Computed values

- Ba2TiSnO6 [Fm-3m]: PW91 calculated electronic band gap 2.67 eV
- Hf2ZrTiSi4 [Pm], -1.6% biaxial strain in the (010) plane: r²SCAN mean atomic volume 16.3 Å³/atom
- alpha-sodium aluminate: GGA-PBEsol (remark: without LO-TO splitting) highest Γ-point phonon frequency 665 cm-1
- HfTe4Ti [Pc]: PET-MAD-S 1.6 (machine-learned potential) (remark: without LO-TO splitting) highest Γ-point phonon frequency 216 cm-1
- Mg3S8Zn5 [Pm]: GGA-PBE electron effective mass 0.21 m₀
- AlLu2O6Sc [I4/m]: GGA-PBEsol ΔH_f -3.35 eV atom⁻¹
- cubic strontium titanate, under biaxial strain of +1.5% in the (001) plane: AM05 electron effective mass 0.57 m₀ [experiment: SrTiO3 (Pm-3m): electron mass 1.8 mₑ (roughly, a density-of-states mass, at light doping, below 9 K, from the electronic specific heat, on Nb-doped single crystals)]
- Br12CdCs4Pb3 [Im-3m], under biaxial strain of +2.4% in the (001) plane: GGA-PBEsol hole eff. mass (directional harmonic avg.) 0.296 m₀, energy relative to the unstrained structure 6.893 meV/atom, average in-plane stress (σ_xx + σ_yy)/2 (tensile > 0) 1.175 GPa
- N2RuZr [R-3m]: PET-OMAD-S+D3(BJ) (machine-learned potential) (remark: without LO-TO splitting) highest Γ-point phonon frequency 636 cm-1
- Ni9Cu3O16 [P-4m2]: PBE+U magnetic moment per atom 0.11 μB per atom
- Al12As8PSb3 [Cm], +1.5% equibiaxial strain in (001), other strain components zero: GGA-PBE energy relative to the unstrained structure 4.964 meV/atom, average in-plane stress (σ_xx + σ_yy)/2 (tensile > 0) 2.114 GPa
- S3Se5Ta4 [Pm], under biaxial strain of -1% in the (001) plane: PBE+D3(BJ) mean atomic volume 20.3 Å³/atom
- AsIn7P6 [Cm]: PET-MAD-S 1.6 (machine-learned potential) ΔH_f -0.37 eV atom⁻¹
- Mg2O5Zn3 [Imm2], under biaxial strain of -1.5% in the (001) plane: LDA (remark: doubtful) hole eff. mass (directional harmonic avg.) 0.786 m₀
- BSiSnZr6 [P-6]: GGA-PBEsol DOS near E_F (about ±0.2 eV) 0.719 states/eV per atom
- Nb7V [P2/m], +2.4% [010] uniaxial strain: GFN1-xTB (tight binding) energy relative to the unstrained structure 4.224 meV/atom, uniaxial stress (tension positive) 2.743 GPa
- MoSe4W [P-6m2], under biaxial strain of +0.8% in the (0001) plane: PBE+D3(BJ) mean atomic volume 20.1 Å³/atom
- Mn3Al [I4/mmm], +2% biaxial strain in the (001) plane: optB86b-vdW mean atomic volume 12.2 Å³/atom
- AlB2N3 [P63mc], under biaxial strain of +0.5% in the (0001) plane: LDA lowest zone-center optical phonon frequency (negative if imaginary) 123.2 cm-1, ε_∞ (isotropic average) 4.834
- GaInP2 [P3m1]: GFN1-xTB (tight binding) mean atomic volume 24.1 Å³/atom
- GaInO6Y2 [P-6m2]: SevenNet-0 (machine-learned potential) C44 72.89 GPa
- Ag2FeO6Si2 [Fdd2]: r²SCAN magnetic moment per atom 0.36 μB per atom
- tungsten triselenide (WSe3) [P-421m], under biaxial strain of -1.6% in the (001) plane: PBE+D3(BJ) energy relative to the unstrained structure 1.252 meV/atom, average in-plane stress (σ_xx + σ_yy)/2 (tensile > 0) -0.317 GPa
- MoN2Nb [P-3m1], -1% [0001] uniaxial strain: revTPSS DOS near E_F (about ±0.2 eV) 0.398 states/eV per atom
- AlB3P4 [P-43m], +3% [111] uniaxial strain: PW91 calculated electronic band gap 0.79 eV
- SnSrTi2O6 [Fm-3m]: MACE-MPA-0 (machine-learned potential) aggregate compressional wave velocity V_P 7.613 km s⁻¹, speed of sound (shear waves, polycrystal) 4.237 km s⁻¹, elastic Debye temperature θ_D 608.9 K
- scheelite-type sodium lanthanum tungstate [I-4], +2% [001] uniaxial strain: GGA-PBE mean atomic volume 14.5 Å³/atom
- TiMoSeTe3 [P3m1], -4.5% uniaxial strain along [11-20], other dimensions held: rev-vdW-DF2 (remark: doubtful) DOS near E_F (about ±0.2 eV) 0.359 states/eV per atom, energy relative to the unstrained structure 12.54 meV/atom
- AlCu6Ga [Pmm2], P = 10 GPa: GGA-PBEsol unit-cell parameter a 4.108 Å, b lattice parameter 5.054 Å, lattice constant c 4.370 Å, density 8.748 g/cm3, mean distance to the closest neighbouring atom 2.513 Å, shortest center-to-vertex distance in the Cu coordination polyhedron 2.511 Å
- Au2FeO4Sc [P-3m1]: GGA-PBE (remark: not the ground state) magnetic moment per atom 0.61 μB per atom
- Ge4S3Se5 [C2]: PBE0@PBE calculated direct gap E_g,dir 3.503 eV
- Al4BGaN6 [Cm]: LAK electron effective mass 0.35 m₀